Zn4SSe2Te (space group R3m, No. 160) was studied in DFT (PBEsol), where its Debye temperature from elastic constants equals 272.0 K.
Within rVV10, Ta2AuSi (space group P4/mmm, No. 123) is found to have a density of electronic states g(E) within roughly 0.2 eV on either side of the Fermi level of 0.589 states/eV per atom and an average electron speed at the Fermi level of 4.184 10⁵ m/s.
Within r2SCAN meta-GGA, cobalt distannide (CoSn2) (space group I4/mcm, No. 140) (-3% uniaxial deformation along [110]) is found to have a density of electronic states g(E) within roughly 0.2 eV on either side of the Fermi level of 0.469 states/eV per atom, a strain energy per atom of 10.23 meV per atom and a uniaxial stress σ (positive in tension) of -5.924 GPa.
Experimentally, Ba5P4 (Cmce) has a = 16.521, b = 8.342, c = 8.422 Å (on the paper's own axes). Ba5P4 (space group Cmce, No. 64) was studied in r2SCAN meta-GGA, where its lattice constant a equals 16.63 Å, its b equals 8.396 Å, its unit-cell edge length c equals 8.482 Å, its crystal density equals 4.547 g/cm³, its average distance from each atom to its closest neighbor equals 3.021 Å and its mean nearest-neighbour distance of P equals 2.759 Å.
In the lab, unstrained Fe3Pt (Cu3Au (L1_2) type, ordered, Pm-3m) shows a saturation moment per atom of 2.2 μB (extrapolated to 0 K, magnetization). Within HSE06 hybrid DFT, L12-ordered Fe3Pt ((111) plane strained biaxially by +3%) is found to have a total magnetic moment per atom of 2.43 μ_B/atom.
In3BPSb3 (space group R3m) was studied in r²SCAN+SOC, where its atomic volume equals 28.4 Å3/atom.
InGaSb2 (space group C222, No. 21) was studied in DFT (PBEsol) (remark: without LO-TO splitting), where its ω_max(Γ) equals 158 cm⁻¹.
Within HSE06@PBE, CaZn2P2 (space group P-3m1, No. 164) ((0001) plane strained biaxially by +3%) is found to have a theoretical minimum vertical band gap of 1.311 eV.
Within PET-OMat-S (machine-learned potential), Au2CdSnTe4 (space group I-42m) is found to have an atomic volume of 34.4 Å3/atom.
Within r2SCAN meta-GGA, Ge2Zn3O5 (space group Cm, No. 8) is found to have an electron effective mass of 0.59 m_0.
As measured, unstrained SrO (NaCl type, Fm-3m) has an electronic permittivity of 3.31. As measured, unstrained SrO (rock-salt, Fm-3m) has a refractive index of 1.88 (at 535 nm). rock-salt strontium oxide ((001) plane strained biaxially by +0.8%) was studied in DFT-LDA, where its lowest Γ-point phonon frequency excluding acoustic modes (imaginary reported as negative) equals 199.6 cm⁻¹, its mean high-frequency relative permittivity equals 3.865, its long-wavelength refractive index n∞ averaged over polarisation directions equals 1.966 and its birefringence (ne − no) equals 0.002.
Sr2ScBiO6 (space group R-3, No. 148) was studied in HSE06 hybrid DFT, where its electron effective mass equals 0.61 m_0.
Within r²SCAN+SOC, MgLaAgSi2 (space group F222) is found to have an atomic volume of 20.4 Å3/atom.
Within r2SCAN meta-GGA, Sr6ZrO8 (space group Fm-3m, No. 225) (+4.5% uniaxial deformation along [111]) is found to have an atomic volume of 17.8 Å3/atom.
MgZn2AsClI2 (space group Pm, No. 6) was studied in DFT (PBEsol) (remark: without LO-TO splitting), where its ω_max(Γ) equals 303 cm⁻¹.
Within PET-OMAD-S (machine-learned potential), YBS3 (space group C2/m, No. 12) ((001) plane strained biaxially by +0.75%) is found to have an atomic volume of 17.7 Å3/atom.
Within DFT (PBEsol), WAlO4 (space group C2/m, No. 12) ([100], [010] shear strain component = +4.5%) (remark: without LO-TO splitting) is found to have an ω_max(Γ) of 875 cm⁻¹.
Within DFT (PBEsol), Sn7STe6 (space group R-3m, No. 166) is found to have a K0 of 49 GPa.
Within DFT (PBEsol), ZrPt2Ag (space group I4/mmm, No. 139) is found to have an E_f of -0.77 eV per atom.
Within HSE06 hybrid DFT, L10 AuCu (-2.4% uniaxial deformation along [001]) is found to have a lowest Γ-point phonon frequency excluding acoustic modes (imaginary reported as negative) of 137.6 cm⁻¹.
Within PET-MAD-S 1.6 (machine-learned potential), zirconium dialuminide (ZrAl2) (space group P6/mmm, No. 191) (-4.5% uniaxial deformation along [1-100]) (remark: without LO-TO splitting) is found to have an ω_max(Γ) of 452 cm⁻¹.
CaC2-type yttrium dicarbide ((001) plane strained biaxially by +1%) was studied in HISS, where its lowest Γ-point phonon frequency excluding acoustic modes (imaginary reported as negative) equals 320.4 cm⁻¹.
Within PET-MAD-S 1.6 (machine-learned potential), TiNbCN (space group P-3m1, No. 164) is found to have a K0 of 255 GPa.
Within r2SCAN meta-GGA, YTlGeBr6 (space group P312, No. 149) is found to have an electron effective mass of 1.01 m_0.
Within RS-DDH, AgAu2TeSe3I (space group Cm, No. 8) (under uniaxial strain of +3% in the [001] direction, other dimensions fixed) is found to have a theoretical minimum vertical band gap of 1.364 eV.
Within rev-vdW-DF2, barium triselenide (BaSe3) (space group Pc, No. 7) (remark: doubtful: it includes the strain energy of another functional's geometry) is found to have an E_f of -1.05 eV per atom.
Hf2VMo2 (space group R-3m) was studied in PET-OMAD-S (machine-learned potential), where its lowest Γ-point phonon frequency excluding acoustic modes (imaginary reported as negative) equals 121.6 cm⁻¹.
MgLiAgTiSe4 (space group I-4, No. 82) was studied in evGW0@r²SCAN, where its theoretical E_gap equals 2.95 eV.
TiPtSi (space group F-43m, No. 216) was studied in PET-MAD-S 1.6 (machine-learned potential), where its lattice thermal conductivity (κxx + κyy + κzz)/3 at room temperature equals 37.95 W/(m K) and its isotropic average of the lattice thermal conductivity tensor at room temperature in the absence of isotopic disorder equals 39.35 W/(m K).
When MgTiO3 (R-3) is measured, the volume is 10.25 Å³/atom (diffraction). Within SCAN, LiNbO3-type magnesium titanate is found to have an atomic volume of 10.1 Å3/atom.
Within rVV10, MgCu2Sn2 (space group C2/m) is found to have a density of electronic states g(E) within roughly 0.2 eV on either side of the Fermi level of 0.324 states/eV per atom.
Rb3LaF6 (space group C2/m, No. 12) was studied in DFT (PBEsol), where its theoretical minimum vertical band gap equals 5.868 eV.